Computed values

We ran DFT (LDA) on TiCu$_{2}$Ag (F$\bar{4}$3m) and found that its electronic density of states near the Fermi level (within about 0.2 eV) is 0.770 states/eV per atom and its mean Fermi velocity ⟨v$_{F}$⟩ is 3.261 10⁵ m/s.
When a 2D slab of TaS$_{2}$ is calculated with DFT-PBE, the electronic density of states near the Fermi level (within about 0.2 eV) is 0.737 states/eV per atom.
When TiTaW2Mo4 (P4/mmm) (+0.75% biaxial strain in the (001) plane) is calculated with vdW-DF2, the electronic density of states near the Fermi level (within about 0.2 eV) is 0.645 states/eV per atom, the strain-induced change in total energy is 2.336 meV/atom and the direction-averaged in-plane stress σ$_{ip}$ (positive for tension) is 2.886 GPa.
When Au$_{2}$Ag$_{3}$Eu (Cmmm) is calculated with LDA (VWN) (remark: doubtful), the electronic density of states near the Fermi level (within about 0.2 eV) is 0.770 states/eV per atom and the spin polarization around the Fermi energy is 51.83 %.
When bcc Fe ((001) plane strained biaxially by +3%) is calculated with DFT-PBEsol, the electronic density of states near the Fermi level (within about 0.2 eV) is 1.011 states/eV per atom, the mean Fermi velocity ⟨v$_{F}$⟩ is 3.731 10⁵ m/s, the spin polarization around the Fermi energy is 41.79 % and the highest spin moment of any atom is 2.260 μB. As measured, unstrained Fe (Im-3m) has an ordered moment of 2.2 μB (for Fe, polarized neutron diffraction).
When Pt$_{2}$CoSi$_{6}$ (P$\bar{3}$m1) is calculated with DFT-PBE, the electronic density of states near the Fermi level (within about 0.2 eV) is 0.185 states/eV per atom.
We ran DFT-PBEsol on B33 NiZr (Cmcm) and found that its electronic density of states near the Fermi level (within about 0.2 eV) is 0.714 states/eV per atom, its mean Fermi velocity ⟨v$_{F}$⟩ is 3.181 10⁵ m/s and its melting temperature T$_{m}$ is 1499 K. Measurements on it find a melting point of 1513 K (solidus and liquidus determinations).
We ran DFT-PBEsol on TaTi2W4Al (P4/mmm) and found that its electronic density of states near the Fermi level (within about 0.2 eV) is 1.178 states/eV per atom.
We ran BLYP on BiGaNi$_{6}$ (Pmm2) and found that its electronic density of states near the Fermi level (within about 0.2 eV) is 0.786 states/eV per atom.
When AgTi$_{3}$ (Pm$\bar{3}$m) ((001) biaxial strain, ε$_{∥}$ = +2%, ε$_{⊥}$ = 0) is calculated with DFT-r2SCAN, the electronic density of states near the Fermi level (within about 0.2 eV) is 1.701 states/eV per atom, the mean Fermi velocity ⟨v$_{F}$⟩ is 1.552 10⁵ m/s and the highest spin moment of any atom is 0.002 μB.
We ran DFT-PBEsol on PtNiSi2 (Pmn21) (+4.5% biaxial strain in the (010) plane) and found that its electronic density of states near the Fermi level (within about 0.2 eV) is 0.416 states/eV per atom, its strain-induced change in total energy is 39.94 meV/atom and its direction-averaged in-plane stress σ$_{ip}$ (positive for tension) is 9.123 GPa.
When GaAlBi2 (P3m1) (-0.8% uniaxial strain along [0001]) is calculated with DFT-PBEsol (remark: doubtful: the k-mesh, or the interpolation on it, may be too coarse), the electronic density of states near the Fermi level (within about 0.2 eV) is 0.043 states/eV per atom.